Simulation summary

PET-OMat-S (machine-learned potential) run on TiMnRhPb (F-43m) finished: V/N = 15.7 Å3/atom
LC-ωPBE+SOC run on K2CaPbBr6 (R3) finished: V/N = 36.7 Å3/atom
r²SCAN+SOC run on Ta2W5 (R-3m) finished: V/N = 16.4 Å3/atom
rSCAN run on W (Im-3m) finished: V/N = 15.9 Å3/atom; vs experiment: volume = 15.85 Å³/atom (diffraction)
HISS run on Hf2ZrN (Cmmm) finished: V/N = 17.7 Å3/atom
PBEsol+D3(BJ) run on SiSe2 (C222) finished: V/N = 22.7 Å3/atom; vs experiment: SiSe2 (Ibam): volume = 28.25 Å³/atom (diffraction)
GGA-PBEsol run on NiPt4 (C2/m) finished: V/N = 14.3 Å3/atom
MACE-MPA-0 (machine-learned potential) run on MgZnO2 (P4/mmm) finished: V/N = 9.9 Å3/atom
r²SCAN+SOC run on Tl2PdHgF6 (C2/m) finished: V/N = 17.5 Å3/atom
PET-MAD-S 1.6+D3(BJ) (machine-learned potential) run on InGaAlN3 (P3m1), at a pressure of 10 GPa finished: V/N = 11.7 Å3/atom
GGA-PBEsol run on SrZn2Y (Fm-3m) finished: V/N = 24.4 Å3/atom
r²SCAN run on wurtzite ZnTe finished: V/N = 28.6 Å3/atom; vs experiment: volume = 27.59 Å³/atom (diffraction)
PET-OMat-S+D3(BJ) (machine-learned potential) run on Ba2Er2O5 (C2/m), biaxially strained by +2.25% in the (010) plane finished: V/N = 17.5 Å3/atom
OFR2 run on γ-MoC finished: V/N = 10.3 Å3/atom
r²SCAN+rVV10+SOC run on Si2S3 (R-3m) finished: V/N = 17.4 Å3/atom
rVV10 run on In2Sb2Te3Se3 (Pm) finished: V/N = 30.7 Å3/atom